Calculated properties

rSCAN predicts that Ta3In [P63/mmc] has a theoretical band gap of 0.00 eV.
PET-OMAD-S (machine-learned potential) predicts that Ruddlesden-Popper Ba2PbO4 has a volume of 17.6 Å³ per atom. Measurements on it find a volume of 17.44 Å³/atom (diffraction).
LDA gives HfTaNi2Ge4 [P4mm, No. 99] (remark: doubtful: it includes the strain energy of another functional's geometry) a formation energy of -0.47 eV per atom.
PET-MAD-S 1.6 (machine-learned potential) predicts that Mo4Al3 [P6/mmm, No. 191] has a formation energy of -0.13 eV per atom.
PET-OMat-S+D3(BJ) (machine-learned potential) predicts that In2Al2N3P [Cm] (+1% uniaxial strain along [001]) has a lowest optical phonon at the zone centre (negative if imaginary) of 84.25 cm⁻¹.
HSE06 gives SrYScTe4 [P2/m, No. 10] (biaxially strained by +2.4% in the (001) plane) a volume of 37.0 Å³ per atom.
r2SCAN gives ordered LiMgAs0.5P0.5 [P-4m2, No. 115] (periodic 1/1 multilayer) a volume of 18.6 Å³ per atom.
PBEsol gives Ag6Ga [C2/m, No. 12] an elastic Debye temperature of 222.1 K.